zinc-blende BP [F4̄3m, no. 216] by GFN1-xTB (tight binding) -> energy relative to wurtzite -18.67 meV atom⁻¹
In6GaAlN8 [P3m1], -4.5% uniaxial strain along [0001], other dimensions held by PET-OMat-S (machine-learned potential) -> strain energy 22.84 meV atom⁻¹, uniaxial normal stress (compression negative) -11.12 GPa
In₆P₅As [C222, no. 21], biaxial ε_∥ = -2.4%, (001) plane by SevenNet-0 (machine-learned potential) -> volume 26.1 Å^3/atom
Sn₂SSe₂Te [P3̄m1, no. 164] by DFT-PBEsol (remark: doubtful: it includes the strain energy of another functional's geometry) -> ΔE_f -0.13 eV per atom
Ba₂AgSb [Fm3̄m, no. 225], biaxial ε_∥ = +0.5%, (110) plane by MACE-MPA-0 (machine-learned potential) (remark: without LO-TO splitting) -> highest Γ-point phonon frequency 90 cm-1
zinc-blende MgSe [F-43m] by DFT-PBE -> ΔE_f -1.29 eV per atom; vs experiment: MgSe (phase not stated): formation enthalpy -65.2 kcal/mol (298 K)
Zn2Sn2C3 [R3m] by DFT-PBEsol -> volume 14.3 Å^3/atom
Si₂N₂O [Cmc2₁, no. 36] by DFT (LDA) -> average high-frequency dielectric constant 3.393, mean long-wavelength refractive index 1.842; vs experiment: refractive index 1.74 (sinoite, at 589 nm, least principal value)
V3ZrSe6Te2 [Pm] by PBE+D3(BJ) -> mean distance d_avg of the 6 nearest atoms from the V site 2.564 Å
monoclinic CsH₂PO₄ [P2₁/m, no. 11], -1.5% [001] uniaxial strain by DFT-HSE06 -> calculated E_g (direct) 7.227 eV
cubic BaSnO₃ [Pm3̄m, no. 221] by GW (G0W0@PBE) -> calculated energy band gap 1.41 eV; vs experiment: band gap 2.99 eV (cubic perovskite, single crystal, 298 K, indirect, melt-grown, undoped, optical absorption)
V₃Mn₃Sn₂ [Pm, no. 6], +1% [010] uniaxial strain by DFT-PBEsol (remark: doubtful) -> density of states within about 0.2 eV of the Fermi energy 0.807 states/eV per atom, degree of spin polarisation around E_F 8.26 %, largest single-site spin moment (m_max) 1.683 μB, strain energy 0.853 meV atom⁻¹, uniaxial normal stress (compression negative) 1.915 GPa
HfSiC₂ [P6₃mc, no. 186] by DFT-PBEsol -> incompressibility 172 GPa
cubic perovskite MgTiO₃ by DFT-PBEsol -> ΔE_f -2.63 eV per atom; vs experiment: MgTiO3 (R-3): formation enthalpy -1572 kJ/mol (powder, 298 K, quoted from thermochemical tables)
SnGe2S3 [I4/mmm] by PET-MAD-S 1.6 (machine-learned potential) -> ΔE_f -0.24 eV per atom
cubic GaSb, -2.4% axial strain along [001] at fixed cross-section by DFT (LDA) (remark: without LO-TO splitting) -> highest Γ-point phonon frequency 235 cm-1; vs experiment: GaSb (F-43m): highest zone-centre phonon 226 cm⁻¹ (by Raman scattering, on a bulk sample)
t-LaVO₄, biaxial ε_∥ = +3%, (100) plane by DFT-PBEsol (remark: doubtful) -> directionally averaged hole effective mass (harmonic mean) 1.463 mₑ
Bi2WO6 [Cmce] by DFT-r2SCAN (remark: doubtful) -> effective mass of electrons 0.35 mₑ
CoNiAl₂ [P4/mmm, no. 123], P = 16 GPa by DFT (LDA) -> volume 10.4 Å^3/atom
NbW [Cmmm, no. 65], -0.75% [010] uniaxial strain by DFT-PBEsol (remark: without LO-TO splitting) -> highest Γ-point phonon frequency 236 cm-1
ScInN₂ [R3̄m, no. 166], -1.5% [0001] uniaxial strain by DFT-r2SCAN (remark: without LO-TO splitting) -> highest Γ-point phonon frequency 606 cm-1
Ag₃Cu₂NiSn₂ [Pm, no. 6] by PET-OMat-S (machine-learned potential) (remark: without LO-TO splitting) -> highest Γ-point phonon frequency 185 cm-1
L12 LaPd3 [Pm-3m], -3% biaxial strain in the (001) plane by DFT-PBE -> lowest zone-center optical phonon frequency (negative if imaginary) 85.56 cm-1
WTaAl₂ [P3m1, no. 156] by PET-MAD-S 1.6 (machine-learned potential) -> ΔE_f 0.07 eV per atom